[HSE] CsK₂Lu₃O₆ (C2/m, monoclinic): net moment = 0.00 μB per atom
[r2SCAN+rVV10] SnBrCl (Cm): density = 4.12 g/cm³, cohesive energy = 3.01 eV/atom
[r2SCAN+rVV10] Ag₂Mg₃C₉Cl₈ (P-3m1, trigonal): energy of formation = -1.00 eV per atom
[r2SCAN linear response, mean field] Rb2NiPdF6 (I4/mmm): mean-field Néel temperature by linear response = 75 K
[HSE] rocksalt ScN: net moment = 0.00 μB per atom
[r²SCAN] LiNbO3-type MgSnO₃: energy of formation = -2.31 eV per atom
[HSE] KSrNbTcO₆ (F-43m, cubic): net moment = 0.00 μB per atom
[GGA-PBE] dolomite CaMg(CO₃)₂ (R-3, rhombohedral): density = 2.77 g/cm³, energy above competing phases = -4 meV/atom, cohesive energy = 5.94 eV/atom [experiment: density = 2.85 g/cm³ (dolomite, 298 K)]
[r²SCAN] Hf₄CoP (P6₂22, hexagonal): net moment = 0.00 μB per atom
[r²SCAN] ZrMnSn (P-62m): largest atomic moment = 3.77 μB, magnetisation = 0.56 T, size of the spin polarisation at Fermi level = 7 %, lead of parallel spins over the best other order = 112 meV per magnetic atom
[r²SCAN] TaZnAl (Cmcm): bulk modulus = 169 GPa
[r²SCAN] HfTaC₂ (R-3m, rhombohedral): net moment = 0.00 μB per atom
[GGA-PBE] AgTaO3 (R3c): net moment = 0.00 μB per atom
[r2SCAN+rVV10] Na₂AuP (Cmcm, orthorhombic): volume = 20.9 Å³ per atom
[r2SCAN+rVV10] Ra₄PbTe₅ (I4/mmm, tetragonal): energy of formation = -1.65 eV per atom
[GGA-PBE] CsI (Imma, orthorhombic): volume = 192.3 Å³ per atom [experiment: CsI (Pm-3m): volume = 47.62 Å³/atom (diffraction)]
[RPBE against the same structure] Y₂Te₃ (R-3m, rhombohedral), compare: structure: energy in RPBE above the lower structure in its try's report = 47 meV per atom
[GGA-PBEsol] KMnF₄ (P-1, triclinic): energy of formation = -2.56 eV per atom
[r2SCAN+rVV10] NaCl-type CsF: density = 4.79 g/cm³, energy above competing phases = -359 meV/atom, cohesive energy = 3.75 eV/atom [experiment: density = 4.64 g/cm³ (single crystal), cohesive energy = 688 kJ/mol (atomization energy of the solid, per formula unit)]
[r²SCAN] LaPtAl (P63/mmc): energy of formation = -1.03 eV per atom
[r2SCAN+rVV10] Sb2C6AsF9 (Pm): calculated least direct gap = 0.12 eV
[r2SCAN+rVV10] Sn3O4 (P21/c): density = 6.22 g/cm³, cohesive energy = 4.76 eV/atom
[r2SCAN+rVV10] Ba₂MgBiN (P4/mmm, tetragonal): energy of formation = -0.82 eV per atom
[r²SCAN] NaPrO₂ (I4₁/amd, tetragonal): volume = 15.8 Å³ per atom
[GGA-PBE] BaBe2P2 (P-3m1): volume = 18.8 Å³ per atom
[r2SCAN+U] NiMnAl₂O₆ (R3, rhombohedral): energy of formation = -2.49 eV per atom
[r²SCAN] As₄TeSe₅ (P1, triclinic): volume = 31.9 Å³ per atom
[r²SCAN] Cr₄O₁₁ (P1, triclinic): net moment = 0.00 μB per atom
[r2SCAN linear response] NiCoO2 (R-3m), transition: Curie: Curie-Weiss temperature by linear response = -230 K, magnon bandwidth by linear response = 148 meV, spin-wave stiffness by linear response = 1551 meV Å²
[r²SCAN] MnNbO₄ (I-4m2, tetragonal): energy of formation = -2.49 eV per atom
[G0W0 with spin-orbit coupling] ilmenite-type TlSbO₃ (R-3, rhombohedral): calculated band gap = 4.09 eV
[r²SCAN] Li₂Ni₃Si (P6₃/mmc, hexagonal): density = 5.04 g/cm³, energy above competing phases = 55 meV/atom, cohesive energy = 3.90 eV/atom, states at Fermi level = 0.52 per eV per atom